Calculated properties

In experiments on PbSe (Fm-3m), the refractive index is 4.54 (NaCl-type, at 6000 nm). We ran EV93 on rock-salt PbSe (space group Fm3̄m, no. 225) and found that its strong-absorption edge at α = 10 × 10⁴ cm⁻¹ is 1.735 eV, its power reflection coefficient at 589 nm is 49.59 %, its refractive index at a wavelength of 589 nm is 5.462, its optical extinction coefficient at a wavelength of 589 nm is 1.260, its refractive index at a wavelength of 193 nm is 0.818 and its optical extinction coefficient at a wavelength of 193 nm is 1.296. When the (100) surface of FePd3Cu (space group Cmcm) (3.9 Å film) is calculated with DFT (PBEsol), the γ_surf is 2.0 J/m2. We ran DFT (PBEsol) on SnCuSb (space group P3m1, no. 156) and found that its bulk modulus B0 is 39 GPa. When the (001) face of SnPdZr (space group Pnma, no. 62) (11.8-Å-thick slab) is calculated with hybrid DFT (HSE06) (remark: doubtful: it includes the strain energy of another functional's geometry), the γ_surf is 1.6 J/m2. When a neutral hydrogen-site vacancy (V_H) (2-fold site) in AlK₂H₅ (space group P4/mmm, no. 123) (vs. pure elements, 32 atoms/cell) is calculated with hybrid DFT (HSE06), the defect formation enthalpy ΔHf is 1.4 eV. We ran DFT (r2SCAN) on the (101) surface of CaY4Rh5 (space group P4/mmm) (10.0 Å film) and found that its mean NN distance is 2.751 Å, its extent of the slab's atomic coordinates along the surface normal is 9.055 Å and its smallest interatomic separation is 2.625 Å. Measurements on MnKF4 (P21/c) find an ordered moment of 2.83 μB (for Mn, 1.5 K, neutron powder diffraction). We ran hybrid DFT (HSE06) on MnKF₄ (space group P2₁/c, no. 14) and found that its calculated largest gap near EF is 3.712 eV, its calculated gap between the highest occupied and lowest unoccupied levels is 3.712 eV and its largest single-site spin moment (m_max) is 3.783 μB. When the (110) face of PdPtMg₃ (space group Cmcm, no. 63) (8.8-Å-thick slab) is calculated with hybrid DFT (HSE06), the N(E) within ~0.2 eV of EF is 0.288 states/eV per atom. We ran r2SCAN+SOC on the (11-20) surface of InB2P2As (space group P3m1) (7.0 Å film) and found that its E_vac − E_CBM is 4.5 eV. We ran DFT (PBEsol) on a lithium dopant on a rhodium site (Li_Rh) in A15 RhNb₃ (1 in every 8 substituted) and found that its ΔE_sub is 2.6 eV. When the (110) face of Cd₂OTe (space group I4̄2d, no. 122) (4.1-Å-thick slab) is calculated with DFT (PBEsol), the γ_surf is 0.3 J/m2. When ordered Mg₀.₄Zn₀.₆Te (space group I4̄m2, no. 119) is calculated with hybrid DFT (HSE06), the calculated Eg^dir is 2.411 eV. When W₃V₄ (space group C2/m, no. 12) is calculated with DFT (PBEsol), the V/N is 14 Å³ per atom. When the (101̄0) face of AlGeO₃ (space group P3̄1m, no. 162) (4.2-Å-thick slab) is calculated with hybrid DFT (HSE06), the calculated band gap is 4.3 eV. When the (110) face of Pt₅Fe (space group P4/mmm, no. 123) (7.7-Å-thick slab) is calculated with SCAN+rVV10 (remark: doubtful), the N(E) within ~0.2 eV of EF is 0.980 states/eV per atom. When a neutral sulfur-site vacancy (V_S) (site 2 of 5) in a sheet of Sn₄GeS₅Se₅ (periodic cell with 30 atoms) is calculated with HSEsol, the calculated largest gap near EF is 1.509 eV and the calculated gap between the highest occupied and lowest unoccupied levels is 1.509 eV. When Bi2Te3-type In₂Te₃ is calculated with MS-B86bl, the N(E) within ~0.4 eV of EF is 0.336 states/eV per atom. We ran hybrid DFT (HSE06) on a bismuth dopant on a phosphorus site (Bi_P) in BeGePAs (space group I2₁2₁2₁, no. 24) (1 in every 16 substituted) (remark: doubtful: it includes the strain energy of another functional's geometry) and found that its ΔE_sub is 1.6 eV. We ran DFT (PBEsol) on In₂PdIrBa (space group P4/nmm, no. 129) and found that its N(E) within ~0.2 eV of EF is 0.546 states/eV per atom. When a neutral germanium-site vacancy (V_Ge) (site 4 of 8) in Ge₂Si (space group Cm, no. 8) (supercell size: 72 atoms, chemical potential limit: Ge-rich) is calculated with PET-OMat-S (machine-learned potential), the defect formation enthalpy ΔHf is 2.6 eV. We ran HSE06+D3(BJ) on a neutral tin-site vacancy (V_Sn) in SnHfS₂Te₂ (space group P3̄m1, no. 164) (vs. pure elements, 24 atoms/cell) (remark: doubtful: it includes the strain energy of another functional's geometry) and found that its defect formation enthalpy ΔHf is 3.5 eV. When the (110) face of AlAg₃Au₄ (space group P4/mmm, no. 123) (8.4-Å-thick slab) is calculated with optB88-vdW (remark: doubtful: it includes the strain energy of another functional's geometry), the γ_surf is 1.0 J/m2. We ran DFT (LDA) on SnHfGe₂O₈ (space group Cmmm, no. 65) and found that its calculated Eg^dir is 1.884 eV. We ran WC on the (110) surface of Ba3Cu2Si4 (space group C2/m) (7.7 Å film) (remark: doubtful: it includes the strain energy of another functional's geometry) and found that its γ_surf is 0.8 J/m2.